Computed values

| formula | space group | case | method | volume [Å³/atom] | lab value |
|---|---|---|---|---|---|
| NbTiMoS6 | P3m1, trigonal | - | rVV10 | 19 | - |
| B2 VRu | Pm-3m, cubic | +1.5% uniaxial strain along [111] | r²SCAN | 13 | unstrained VRu (Pm-3m): volume = 13.50 Å³/atom (diffraction) |
| CsRbHCl | R3m, rhombohedral | - | MS-PBEl | 38 | - |
| MgO | Pm-3m, cubic | - | rigid-ion Morse (force field) | 9 | MgO (Fm-3m): volume = 9.34 Å³/atom (diffraction) |
| NiAg3 | I4/mmm, tetragonal | - | EAM (force field) | 16 | - |
| sinoite (Si2N2O) | - | - | r2SCAN+D3(BJ)-ATM | 12 | volume = 11.82 Å³/atom (diffraction) |
| Ta4FeCo | I422 | - | optB88-vdW | 16 | - |
| AlB3P2As2 | P3m1, trigonal | -2% biaxial strain in the (0001) plane | r²SCAN | 14 | - |
| AgAlSe2 | R-3m | - | optB88-vdW | 24 | AgAlSe2 (I-42d): volume = 23.83 Å³/atom (diffraction) |
| Ta2PdAuAl2 | C2/m, monoclinic | - | r²SCAN | 16 | - |
| Hf3CN2 | Immm, orthorhombic | - | PET-OMat-S (machine-learned potential) | 12 | - |
| Sr4Sn2Si3Ge | Cm, monoclinic | - | PET-OMat-S (machine-learned potential) | 28 | - |
| PbS2 | I4/mcm, tetragonal | - | PET-OMat-S (machine-learned potential) | 24 | - |
| In3PS3 | Cm, monoclinic | - | HSE | 27 | - |
| MgZn3S4 | P-43m | -4.5% biaxial strain in the (001) plane | LDA | 19 | - |
| Xe | P63/mmc, hexagonal | at 3 GPa | HSE06+D3 | 45 | - |